Calculated properties

Ca2PI [R-3m] by DFT-r2SCAN → V/N 29.7 Å3/atom [experimental value: volume 29.75 Å³/atom (diffraction)]
β-Sr2SiO4 [P2_1/c] by Boltzmann equation in r2SCAN → fraction of the phonon thermal conductivity carried by interband tunneling at 300 K (r2SCAN BTE) 23.87 %, κ_ph anisotropy ratio (max/min, 300 K, r2SCAN-BTE) 1.54, minimum over directions of the lattice thermal conductivity κ_l at 300 K from r2SCAN Boltzmann transport 1.48 W/m·K, average phonon broadening relative to mode frequency at 300 K from the BTE with the r2SCAN functional 3.25 %, κ_l,avg at T = 300 K (r²SCAN) 1.81 W/m·K
Fe3Ni12Rh [P4/mmm] by DFT-r2SCAN → calculated band gap 0.00 eV
CaCdO2 [R-3m] by DFT-r2SCAN → heat of formation -2.25 eV/atom
SbAsSe3 [Pnma] by r2SCAN, on the structure from r2SCANh → optical relative permittivity at the r²SCAN level 14.72
MgZnSe2 [Pmn21] by ensemble Monte Carlo (on r2SCAN's valleys corrected by HSE06) → relative decrease in electron velocity between the peak-velocity field and twice that field 29 %, peak electron drift velocity 1.84 10⁷ cm/s, electric field to reach 90% of the maximum electron drift velocity 41 kV/cm, μ_e along the field (Monte Carlo) 540 cm²/Vs, field strength at which the electron drift velocity v_d peaks 54 kV/cm, average energy per electron in an electric field of 100 kV/cm 0.830 eV
HfPdCu [I4mm] by r2SCAN, from the Fermi surface → average Drude plasma frequency 4.46 eV
Ti2N [P4/nmm], spin-orbit: if heavy by DFT-r2SCAN → logarithmic moment ω_log of the Eliashberg spectral function at the r2SCAN level, after any spin-orbit correction 33.3 meV, clean-limit London penetration depth (r2SCAN, with any spin-orbit correction) 51 nm, ξ_clean (r²SCAN, incl. spin-orbit coupling correction, if any) 1786 nm, relative width of the superconducting gap distribution on the Fermi surface in r2SCAN, with any spin-orbit coupling correction 361 %, product λ⟨ω²⟩ of EPC constant and mean square phonon frequency in r2SCAN, with any SOC correction 600 meV², depairing current density J_d of the defect-free crystal 2.17 MA/cm²